Computed values

formula & space group & system & method & calculated electronic band gap [eV] & expt. \\
\hline
Li2TaVO6 & R3 & - & GLLB-SC & 3.89 & - \\
FePtSi$_4$ & R$\bar{3}$m & - & PBE & 0.00 & - \\
CaCd2As2 & P-3m1 & - & LDA & 0.00 & - \\
monoclinic sodium carbonate & - & +2% (010) biaxial strain & HSE06@PBE & 5.49 & - \\
CaNaO2 & P4/mmm & - & LDA & 0.00 & - \\
Lu$_2$CdS$_4$ & Fd$\bar{3}$m & - & HSE06@PBE & 2.13 & band gap = 2.5 eV (powder, 300 K, optical) \\
GeSc2Se2Te2 & I-4m2 & - & r2SCAN & 0.34 & - \\
LuTlTe$_2$ & I4/mcm & - & PBE0 & 2.19 & - \\